First-principles data

cubic CdF₂ (-3.6% biaxial strain in (001), no Poisson relaxation) was studied in GGA-PBE, where its strain energy equals 27.28 meV per atom and its half-trace of the in-plane stress tensor (compression negative) equals -9.637 GPa.
Within r2SCAN meta-GGA, CrVO4-type FePO₄ is found to have a net magnetic moment μ of 0.8 μB per atom.
Within MS2, CsCuBr3 [P63/mmc] is found to have a net magnetic moment μ of 0.2 μB per atom.
rhombohedral SrFe₂HfO₆ [R3] was studied in MACE-MPA-0 (machine-learned potential), where its second-order elastic constant C44 equals 47.30 GPa, its ν_VRH equals 0.321, its longitudinal sound velocity v_l (polycrystalline) equals 5.765 km/s, its polycrystalline transverse sound velocity equals 2.960 km/s and its Debye temperature from elastic constants equals 427.7 K.
rhombohedral GaP [R-3m] (+2% biaxial strain in (11-20), no Poisson relaxation) was studied in GFN1-xTB (tight binding), where its strain energy equals 8.874 meV per atom and its half-trace of the in-plane stress tensor (compression negative) equals 2.851 GPa.
orthorhombic CaBr₂ (uniaxial [010] strain of +0.5%) was studied in GGA-PBEsol, where its static dielectric constant κ equals 8.
Within GGA-PBE, CaTiCl5 [C2/c] is found to have a net magnetic moment μ of 0.1 μB per atom.
tetragonal Sn₂ZrTiO₆ [P4/mmm] was studied in GGA-PBEsol, where its E_f equals -2.3 eV atom⁻¹.
Within GGA-PBEsol, rhombohedral AuBiTeSe [R3m] is found to have a D_calc of 10.00 g/cm3, a mean nearest-neighbor separation of 2.871 angstrom, a unit-cell edge length a of 4.224 angstrom, a unit-cell parameter c of 19.74 angstrom and an average Te-site bond length (6 nearest neighbors) of 2.996 angstrom.
tetragonal ZnPbO₂ [P4mm] (uniaxial [100] strain of -1%) was studied in rev-vdW-DF2, where its V/N equals 16 Å^3/atom.
Within vdW-DF-C09, cubic Al₃S₄ [Fd-3m] is found to have a bulk modulus of 87 GPa.
low cristobalite (SiO₂) was studied in rigid-ion Morse (force field), where its bulk modulus equals 17 GPa. As measured, SiO2 (P41212) has a bulk modulus of 16.4 GPa (Hill average of Brillouin-scattering elastic constants).
Within DFT-LDA, fresnoite (Ba₂TiSi₂O₈) is found to have a V/N of 14 Å^3/atom. In the lab, it shows a volume of 16.17 Å³/atom (diffraction).
Within SCAN, Pb2CGe [P63mc] is found to have a D(E) averaged from about 0.2 eV below to about 0.2 eV above E_F of 0.378 states/eV per atom.
Cd2SbBr [P3m1] (at 8 GPa) was studied in PBE+D3, where its calculated bandgap energy equals 0.0 eV.
rhombohedral InGaAsSb [R3m] was studied in r2SCAN meta-GGA, where its DOS at the Fermi level equals 0.068 states/eV per atom.
Within optB88-vdW, cubic YGa₃ [Pm-3m] is found to have a bulk modulus of 67 GPa.
Within PET-OMAD-S (machine-learned potential), monoclinic Nb₈CN₇ [C2/m] (uniaxial [100] strain of +0.5%) is found to have a strain energy of 0.330 meV per atom and a uniaxial normal stress (compression negative) of 2.014 GPa.
Within HSE06@PBE, B1 NaBr (+1.2% (001) biaxial strain) is found to have a calculated bandgap energy of 5.1 eV. In the lab, unstrained NaBr (rock-salt, Fm-3m) shows a band gap of 7.5 eV (approximate).
MgCdTe2 [P3m1] was studied in DFT-LDA, where its softest optical mode frequency at q = 0 (negative if unstable) equals 26.55 cm⁻¹.
Within GGA-PBE, tetragonal PbZrO₂Se [P4/mmm] (pressure: 15 GPa) (remark: doubtful: the cell may not be fully relaxed) is found to have a hole effective mass m_h* harmonically averaged over directions of 0.153 m_0.
pyrite-type PtBi₂ was studied in r2SCAN meta-GGA, where its D_calc equals 13.12 g/cm3, its mean nearest-neighbor separation equals 2.798 angstrom, its unit-cell edge length a equals 6.770 angstrom and its min. NN distance for Pt equals 2.798 angstrom. Measurements on it find a density of 13.526 g/cm³ (pyrite, 298 K) and a = 6.695 Å (quoted from Wallbaum).
rhombohedral Sc₂InGaO₆ [R3] was studied in GGA-PBEsol, where its average electron effective mass equals 0.38 m_0.
hexagonal Na₃As [P6₃/mmc] was studied in MACE-MPA-0 (machine-learned potential), where its V/N equals 25 Å^3/atom. Measurements on Na3As (P63/mmc) find a volume of 25.17 Å³/atom (diffraction).